First-principles data

[r2SCAN meta-GGA] Li9NS3 in No. 221: volume = 13 Å³ per atom
[r2SCAN+rVV10] Ta3SiTe6 in Pnma: crystallographic density Dx = 8.52 g/cm³, energy relative to the most stable decomposition products = -1 meV/atom, cohesive energy = 4.93 eV per atom, electronic density of states at the Fermi level N(EF) = 0.37 per eV per atom
[r2SCAN+rVV10] NH4HCO2 in No. 7: G = 9 GPa, Young's modulus of elasticity = 23 GPa
[r2SCAN meta-GGA] K2Ga2Sb2O7 in P-3m1: net magnetization = 0.0 μB/atom
[r2SCAN meta-GGA] Mg2AlCr3S8 in R-3m: E_form = -1.3 eV per atom
[r2SCAN+rVV10] chalcopyrite ZnSnP2: E_form = -0.3 eV per atom [observed: formation enthalpy = -86.6 kJ/mol]
[r2SCAN meta-GGA] Fe3Co in No. 123, (311) surface plane: surface energy σ = 2.8 J/m²
[r2SCAN meta-GGA] Sc6Co2Ge in No. 71, (010) surface plane, no spin: surface energy σ = 1.5 J/m²
[r2SCAN meta-GGA] Hf5Si3 in No. 193, (10-12) surface plane: work function φ = 4.0 eV
[HSE06 hybrid DFT] Zn3MnS4 in No. 156: calculated minimum vertical gap between the valence and conduction bands = 3.44 eV
[r2SCAN+rVV10] F in Cmce, (100) surface: VBM depth below vacuum = 9.8 eV
[vdW-DF3-opt2] Sn2Te3 in No. 166: volume = 31 Å³ per atom
[r2SCAN meta-GGA] LaNi3Rh2 in No. 65: bulk modulus K = 169 GPa
[r2SCAN meta-GGA] GdUSe4 in No. 44 (remark: the magnetic order is undecided): largest local moment = 7.00 μ_B, net magnetization = 0.71 T, spin polarization ratio at the Fermi energy (absolute value) = 85 %
[r2SCAN meta-GGA] Y2NiOs3 in No. 194: crystallographic density Dx = 12.91 g/cm³, energy relative to the most stable decomposition products = 21 meV/atom, cohesive energy = 6.55 eV per atom, electronic density of states at the Fermi level N(EF) = 0.49 per eV per atom
[r2SCAN meta-GGA] LiCaH in P4/nmm: volume = 21 Å³ per atom
[r2SCAN+U] CuRu3O12 in No. 161 (remark: the magnetic order is undecided): largest local moment = 0.15 μ_B, net magnetization = 0.039 T
[r2SCAN meta-GGA] Ca3YNi8 in No. 160, (10-11) surface plane: surface energy σ = 1.3 J/m²
[r2SCAN meta-GGA] Pr2Mo4O15 in P-1, (001) surface: surface energy σ = 0.6 J/m²
[r2SCAN meta-GGA] AlHf4N3 in No. 221: net magnetization = 0.0 μB/atom
[r2SCAN+U+rVV10] CuAs2O6 in C2/m: G = 51 GPa, Young's modulus of elasticity = 139 GPa
[derived from DFT (r2SCAN)] LuBi(BO3)2 in No. 148: r2SCAN mean-field band gap underlying one-shot GW = 4.39 eV
[HSE06 hybrid DFT] SbSiTe3 in No. 148: calculated energy band gap = 0.9 eV [observed: band gap = 0.6 eV (powder, optical absorption edge)]
[r2SCAN meta-GGA] HfZrN in No. 31: crystallographic density Dx = 9.99 g/cm³, energy relative to the most stable decomposition products = 3 meV/atom, cohesive energy = 6.98 eV per atom, electronic density of states at the Fermi level N(EF) = 0.42 per eV per atom
[HSE06 hybrid DFT] MgAuSb in No. 216: calculated energy band gap = 0.0 eV
[r2SCAN meta-GGA] HfZr4C4 in C2/m, (31-2) surface: surface energy σ = 1.8 J/m²
[PBEsol+DMFT at 600 K with a fixed double counting] Mn2GaC MAX phase in P63/mmc: spectral weight on magnetic ions normalised to the total at the poorer edge of the DMFT energy gap, assigned 0 if there is no gap or a broad band sets it = 0.00 %, DMFT lasting moment m averaged over the Mn sites = 1.68 μ_B
[r2SCAN+rVV10] MgHgSn2As4 in I-4: bulk modulus K = 56 GPa
[HSE06 hybrid DFT] Nd5Co2O12 in No. 12 (remark: 4f levels left out): calculated minimum vertical gap between the valence and conduction bands = 1.95 eV
[r2SCAN+rVV10] Hg3BeTe4 in No. 215: G = 17 GPa, Young's modulus of elasticity = 46 GPa
[r2SCAN+rVV10] SbS2 in No. 4: volume = 24 Å³ per atom
[r2SCAN+rVV10] ordered CdTe0.8Se0.2 in No. 82: net magnetization = 0.0 μB/atom